crystal  space group  theory  calculated energy band gap [eV]  observed
TlMnScSe3  #63  DFT-HSE06  2.12  -
NiV3(PO4)4  Pm  DFT-HSE06  1.41  -
Na2NpPuCl8  P2/m  DFT-HSE06  2.69  -
C13H17N3O  #4  DFT-HSE06  4.68  -
Ag3NbS4  P-43m  DFT-HSE06  2.56  -
Sc2Co2Sn2C  #12  DFT-HSE06  0.00  -
MnSeO4·5H2O  #2  r2SCAN+U+rVV10  2.78  -
Sc3Co4P4  #71  DFT-r2SCAN  0.00  -
Np2O2S  #164  DFT-HSE06  2.03  -
Y(OH)2Br  #11  r2SCAN+rVV10  4.33  -
CsLuPo2  #166  r2SCAN+rVV10  1.34  -
Cs3InP2  #2  DFT-HSE06  1.39  -
YMg5Au2  #71  DFT-r2SCAN  0.00  -
RbLuHgS3  #63  r2SCAN+rVV10  2.32  -
Li4MnSi2S7  Cc  DFT-r2SCAN  3.01  -
HfTiMoRh  #99  DFT-r2SCAN  0.00  -
La4Au3O4Cl  #38  DFT-HSE06  1.47  -
Zr3NbCo8  R3m  DFT-r2SCAN  0.00  -
Ba3Zr2O7  I4/mmm  GW (G₀W₀@r2SCAN)  5.19  -
Na(O2)2  #127  DFT-HSE06  1.39  -
GdH3  #165  DFT-HSE06  0.49  GdH3 (P-3c1): optical gap 2.55 eV (at an unstated temperature, by optical transmission, on a film)
C28H28CdCl2N8  #2  DFT-HSE06  4.88  -
IrPdP  #129  DFT-HSE06  0.00  -
K2YPuTe4  P2/m  DFT-HSE06  1.94  -